Computed values

Compound	Space group	Method	Cell volume per atom [Å³/atom]	measured
Cu3YSb3	P4/nmm	r2SCAN+rVV10	21.3	-
Zn3PtPdIrCoCr	P4mm	r²SCAN	13.5	-
Cs12GaGe4NbS18	Cm	r2SCAN+rVV10	33.7	-
ScSrO	P4/nmm	r²SCAN	26.6	-
NaCdOF	P4/mmm	r²SCAN	12.8	-
MnCuOSe	P4/nmm	r2SCAN+rVV10	17.0	-
TaTi2N2	R-3m	r²SCAN	11.7	-
B2 IrSc	Pm-3m	r²SCAN	16.6	volume 16.48 Å³/atom (diffraction)
Cr2MnGe	P21/m	r²SCAN	14.6	-
V2RuO6	Pc	r2SCAN+U	10.1	-
beta-PbO2	P42/mnm	r²SCAN	14.1	volume 13.88 Å³/atom (diffraction)
Mo2K2O7	C2/c	HSE06	18.8	Mo2K2O7 (P-1): volume 15.79 Å³/atom (diffraction)
GaSn2Sb	P-421m	r2SCAN+rVV10	31.6	-
SiNF	Pca21	r²SCAN	12.0	-
MoBr2F2	Cmce	r2SCAN+U+rVV10	23.3	-
LaCu3O2(CO3)	P21/c	r2SCAN+rVV10	12.3	-